DFT results

r²SCAN gives InNiY in P-62m a bulk modulus of 93 GPa.
GGA-PBEsol gives Y3Ag3Ga8 in Immm a bulk modulus of 92 GPa.
GGA-PBEsol predicts that beta-GeTa<sub>3</sub> has a bulk modulus of 214 GPa.
r²SCAN+rVV10 gives Ca<sub>2</sub>Cu in Pnma a bulk modulus of 26 GPa.
r²SCAN predicts that BaSr3Ag4 in Pm has a bulk modulus of 29 GPa.
r²SCAN+U gives LiV4O10 in P-1 a bulk modulus of 55 GPa.
r²SCAN+rVV10 gives Au<sub>7</sub>V in Fm-3m a bulk modulus of 160 GPa.
r²SCAN gives Br<sub>6</sub>GdKNa<sub>2</sub> in P2<sub>1</sub> a bulk modulus of 17 GPa.
r²SCAN+rVV10 predicts that In<sub>5</sub>P<sub>3</sub>Te<sub>3</sub> in Cm has a bulk modulus of 46 GPa.
r²SCAN gives CoMn<sub>2</sub>S<sub>8</sub>Ti<sub>2</sub> in C2/m a bulk modulus of 63 GPa.
r²SCAN gives O<sub>2</sub>Sm<sub>2</sub>Te in I4/mmm a bulk modulus of 82 GPa.
r²SCAN predicts that GeNbSc in P4/nmm has a bulk modulus of 120 GPa.
r²SCAN gives Ba2FeNbO6 in Fm-3m a bulk modulus of 163 GPa.
r²SCAN gives NbTa<sub>24</sub>W<sub>7</sub> in Fm-3m a bulk modulus of 223 GPa.
GGA-PBEsol gives RhRu<sub>6</sub>Ta<sub>5</sub> in Immm a bulk modulus of 277 GPa.
r²SCAN gives As<sub>2</sub>O<sub>4</sub>Pb in P2<sub>1</sub>/c a bulk modulus of 16 GPa.
GGA-PBEsol predicts that layered LiMoO<sub>2</sub> in R-3m has a bulk modulus of 180 GPa.
r²SCAN gives ZrAs4O12 in Pbcn a bulk modulus of 12 GPa.
r²SCAN predicts that CsBaPS4 in Pnma has a bulk modulus of 22 GPa.
r²SCAN predicts that Nb<sub>7</sub>Ti in Im-3m has a bulk modulus of 163 GPa.
r²SCAN+rVV10 gives B<sub>4</sub>HfNb in Immm a bulk modulus of 279 GPa.
r²SCAN gives TiRh2Cu in P4/mmm a bulk modulus of 216 GPa.
r²SCAN predicts that B<sub>10</sub>Rh<sub>14</sub>Sr<sub>5</sub> in Fmmm has a bulk modulus of 183 GPa.
r²SCAN+U predicts that cubic O<sub>7</sub>V<sub>2</sub>Zr in Pa-3 has a bulk modulus of 76 GPa. In experiments on O7V2Zr (Pa-3), the bulk modulus is 17 GPa (high-pressure synchrotron X-ray powder diffraction).